Simulation summary

Formula, Symmetry, Case, Method, Remark, Result, experiment
trigonal ordered AlP0.5As0.5, "P3m1, trigonal", +2.4% biaxial strain in the (0001) plane, GGA-PBEsol, without LO-TO splitting, ω_max(Γ) 404 cm^-1, -
triclinic Ba2LaRuO6, "P-1, triclinic", -, mBJ, not the ground state, maximum spin magnetic moment on a single atom 2.121 μ_B, "ordered moment = 1.96 μB (powder, for Ru, neutron diffraction)"
Pb3ZnS3Te, R3m, -, r2SCAN+rVV10, -, heat of formation -0.59 eV/atom, -
trigonal WTiSe3Te, "P3m1, trigonal", -4.5% biaxial strain in the (0001) plane, r2SCAN-L, -, average DOS within approximately ±0.4 eV of the Fermi level 0.431 states/eV per atom, -
trigonal Sc2AlF9, "P-3m1, trigonal", -2.4% biaxial strain in the (0001) plane, GGA-PBEsol, -, calculated energy band gap 6.50 eV, -
WC-type ruthenium monoboride, -, +3.6% biaxial strain in the (11-20) plane, rev-vdW-DF2, -, average DOS within approximately ±0.2 eV of the Fermi level 0.303 states/eV per atom; avg. Fermi velocity v_F 6.084 10⁵ m/s; energy difference ΔE with respect to the unstrained lattice 52.64 meV/atom; mean in-plane normal stress in the tension-positive convention 21.79 GPa, -
tetragonal MoRhAl, "I4mm, tetragonal", -, r²SCAN, -, average DOS within approximately ±0.2 eV of the Fermi level 0.575 states/eV per atom; avg. Fermi velocity v_F 3.056 10⁵ m/s; directionally averaged bare plasma frequency 3.639 eV; in-plane Drude plasma frequency 4.051 eV; Drude ħω_p (c-axis component) 2.627 eV; ρ × λ (directional average) 15.87 10⁻¹⁶ Ω m², -
monoclinic NbNi4Ga, "C2/m, monoclinic", +1% biaxial strain in the (010) plane, GGA-PBEsol, -, volume 12.1 Å^3/atom, -
orthorhombic YAgSSe, "Cmm2, orthorhombic", -, r²SCAN, -, heat of formation -1.51 eV/atom, -
Mg3HgSe4, P-43m, +1.6% biaxial strain in the (111) plane, GGA-PBEsol, -, energy difference ΔE with respect to the unstrained lattice 3.376 meV/atom; mean in-plane normal stress in the tension-positive convention 1.268 GPa, -
V4C3, Cmmm, -, GGA-PBEsol, -, electrical resistivity at 300 K 24.8 μΩ cm, -
rhombohedral C5P4, "R3c, rhombohedral", at 1.5 GPa, HSE06+D3(BJ), -, calculated minimum direct band gap 2.974 eV, -